crystal	space group	system	experiment	functional	remark	result
LuAl3	P63/mmc	(0001) surface, 9.2 Å film	-	r2SCAN+rVV10	-	density of states N(E) averaged over approximately E<sub>F</sub> ± 0.2 eV 0.614 states/eV per atom
Cu	Fm-3m	(001) surface, 7.3 Å film	-	r²SCAN	-	density of states N(E) averaged over approximately E<sub>F</sub> ± 0.2 eV 0.306 states/eV per atom
HfTa2Si6	C222	(001) surface, 6.6 Å film	-	r²SCAN	-	density of states N(E) averaged over approximately E<sub>F</sub> ± 0.2 eV 0.749 states/eV per atom
TiSnAs<sub>2</sub>Te<sub>2</sub>	Imm2	-	-	GGA-PBE	-	density of states N(E) averaged over approximately E<sub>F</sub> ± 0.2 eV 0.596 states/eV per atom
B1 hafnium carbide	-	(001) surface plane, 9.2 Å thick layer	-	GGA-PBEsol	-	density of states N(E) averaged over approximately E<sub>F</sub> ± 0.2 eV 0.162 states/eV per atom
FeCoNi	I4mm	(100) surface plane, 6.1 Å thick layer	-	r²SCAN	-	density of states N(E) averaged over approximately E<sub>F</sub> ± 0.2 eV 0.774 states/eV per atom; near-E<sub>F</sub> spin polarization -64.69 %; largest single-site spin moment (m<sub>max</sub>) 3.086 μ_B
TiMoAl<sub>4</sub>	P2/m	(100) surface plane, 18.3 Å thick layer	-	GGA-PBE	-	density of states N(E) averaged over approximately E<sub>F</sub> ± 0.2 eV 0.554 states/eV per atom
YCI	C2/m	-	-	r²SCAN	-	density of states N(E) averaged over approximately E<sub>F</sub> ± 0.2 eV 0.293 states/eV per atom
β-Nb2N	P-31m	(10-10) surface, 4.6 Å film	-	revPBE	-	density of states N(E) averaged over approximately E<sub>F</sub> ± 0.2 eV 0.702 states/eV per atom
rock-salt CrN	Fm-3m	-	ordered moment 2.4 μB (for Cr, in the orthorhombic phase below the Néel point, by neutron diffraction)	GGA-PBEsol	not the ground state	density of states N(E) averaged over approximately E<sub>F</sub> ± 0.2 eV 1.162 states/eV per atom; average Fermi velocity 2.500 10⁵ m/s; near-E<sub>F</sub> spin polarization 55.77 %; largest single-site spin moment (m<sub>max</sub>) 1.834 μ_B
WGeSi	I4mm	(100) surface plane, 11.4 Å thick layer	-	optB86b-vdW	-	density of states N(E) averaged over approximately E<sub>F</sub> ± 0.2 eV 0.528 states/eV per atom
IrIn<sub>2</sub>	Fddd	(010) surface plane, 10.0 Å thick layer	-	DFT-LDA	-	density of states N(E) averaged over approximately E<sub>F</sub> ± 0.2 eV 0.593 states/eV per atom
Mo	Im-3m	(111) surface, 6.3 Å film	-	GGA-PBE	-	density of states N(E) averaged over approximately E<sub>F</sub> ± 0.2 eV 1.067 states/eV per atom
PbSn	Pmma	(110) surface plane, 11.8 Å thick layer	-	WC	-	density of states N(E) averaged over approximately E<sub>F</sub> ± 0.2 eV 0.571 states/eV per atom
β-tin silicon	-	(001) surface plane, 4.6 Å thick layer	-	GGA-PBEsol	-	density of states N(E) averaged over approximately E<sub>F</sub> ± 0.2 eV 0.424 states/eV per atom
B2 CoFe	Pm-3m	(110) surface, 8.0 Å film	-	r²SCAN	-	density of states N(E) averaged over approximately E<sub>F</sub> ± 0.2 eV 0.459 states/eV per atom; near-E<sub>F</sub> spin polarization -33.50 %; largest single-site spin moment (m<sub>max</sub>) 3.127 μ_B